Calculated properties

At the rev-vdW-DF2 level, GaGe2SbTe5 (P3m1) shows a cell volume per atom of 28.4 Å^3/atom.
At the PBE+D3 level, AlBN2 (P-6m2) (P = 2 GPa) shows a cell volume per atom of 11.6 Å^3/atom.
At the r²SCAN level, IrRh2Sn (I4/mmm) shows a cell volume per atom of 15.3 Å^3/atom.
At the AM05 level, defect chalcopyrite zinc thiogallate shows a cell volume per atom of 20.8 Å^3/atom.
According to r²SCAN, Al3BSb2As2 (Pmm2) has a cell volume per atom of 23.4 Å^3/atom.
According to PBE, RhPt2 (P-3m1) (+2.25% isotropic strain within the (0001) plane) has a cell volume per atom of 15.5 Å^3/atom.
According to PBEsol, ordered In0.2Al0.2Ga0.6Sb (Pm) has a cell volume per atom of 30.0 Å^3/atom.
According to PET-OMat-S (machine-learned potential), Sn2GeSi (R3m) has a cell volume per atom of 29.0 Å^3/atom.
At the MACE-MPA-0 (machine-learned potential) level, WMo2 (Fmmm) (-2% uniaxial strain along [010]) shows a cell volume per atom of 15.7 Å^3/atom.
At the PBEsol level, Ag3Cu2NiSn2 (Pm) shows a cell volume per atom of 15.8 Å^3/atom.
At the PBEsol level, VN (P63/mmc) (+1% biaxial strain in the (0001) plane) shows a cell volume per atom of 8.4 Å^3/atom. In the lab, unstrained VN (Fm-3m) shows a volume of 8.79 Å³/atom (diffraction).
According to PBE+D3(BJ), ordered In0.5Ga0.5S0.5Se0.5 (R3m) has a cell volume per atom of 25.3 Å^3/atom.
At the PBEsol level, B2 CoFe (Pm-3m) (uniaxial [111] strain of +1%) shows a cell volume per atom of 11.0 Å^3/atom. When unstrained CoFe (Pm-3m) is measured, the volume is 11.66 Å³/atom (diffraction).
According to PBEsol, W2Mn3Si (P6_3/mmc) (uniaxial [0001] strain of -3.6%) has a cell volume per atom of 12.2 Å^3/atom.
At the PBE+D3(BJ) level, ordered GaTe0.75Se0.25 (P3m1) shows a cell volume per atom of 28.6 Å^3/atom.
According to PBE, ordered Zr0.5Hf0.5Cu (Pmma) has a cell volume per atom of 17.4 Å^3/atom.
According to PBE+D3(BJ), ordered Ge0.5Sn2.5N4 (Pm) has a cell volume per atom of 16.0 Å^3/atom.
At the PBEsol level, ordered ZnGe0.5Si0.5N2 (P2_1) shows a cell volume per atom of 10.8 Å^3/atom.
According to WC, LaTaO4 (lanthanum tantalate) (P2/c) (uniaxial [001] strain of -0.5%) has a cell volume per atom of 13.6 Å^3/atom. As measured, unstrained LaTaO4 (Cmc21) has a volume of 13.70 Å³/atom (diffraction).
According to PBE+D3, BiInGa2O6 (R-3) (ordered R-3 structure with 0% unlike-atom pairs) (remark: doubtful: it relaxed to a cell whose proportions differ from the given one's by over 8%) has a cell volume per atom of 12.8 Å^3/atom.
At the SevenNet-l3i5 (machine-learned potential) level, In2GeSiO7 (Cm) (+2.4% isotropic strain within the (010) plane) shows a cell volume per atom of 13.2 Å^3/atom.
At the LDA level, SnO (Pmn21) shows a cell volume per atom of 17.7 Å^3/atom. Experiment gives SnO (P4/nmm) a volume of 18.13 Å³/atom (296 K, diffraction).
At the SevenNet-l3i5+D3(BJ) (machine-learned potential) level, ordered W0.5Mo0.5SSe (P3m1) (-1.2% isotropic strain within the (0001) plane) shows a cell volume per atom of 18.4 Å^3/atom.
At the PBEsol level, zinc-blende GaN (F-43m) shows a cell volume per atom of 11.4 Å^3/atom. Experimentally, GaN (P63mc) has a volume of 11.52 Å³/atom (diffraction).
According to MACE-MPA-0+D3(BJ) (machine-learned potential), YScAlN3 (Imm2) (at 8 GPa) has a cell volume per atom of 11.0 Å^3/atom.
According to rev-vdW-DF2, cubic strontium stannate (uniaxial [001] strain of +2%) has a cell volume per atom of 14.2 Å^3/atom. Experiment gives unstrained SrSnO3 (Pnma) a volume of 13.13 Å³/atom (diffraction).
At the LDA level, LiSbTe2 (R-3m) shows a cell volume per atom of 27.1 Å^3/atom.
At the PBE level, NiCoIn (P63/mmc) (at 12 GPa) shows a cell volume per atom of 13.1 Å^3/atom.
According to SevenNet-l3i5 (machine-learned potential), LaZn (Pm-3m) has a cell volume per atom of 26.6 Å^3/atom. Measurements on it find a volume of 26.37 Å³/atom (diffraction).
According to PBEsol, ordered CuS0.5Te0.25Se0.25 (P-6m2) has a cell volume per atom of 16.2 Å^3/atom.
At the PBE level, ordered PbHf0.5Ti0.5O3 (P4mm) (-2% isotropic strain within the (001) plane) shows a cell volume per atom of 14.0 Å^3/atom.
At the PET-OMat-S (machine-learned potential) level, AuMn (Pm-3m) (remark: not the ground state) shows a cell volume per atom of 16.6 Å^3/atom.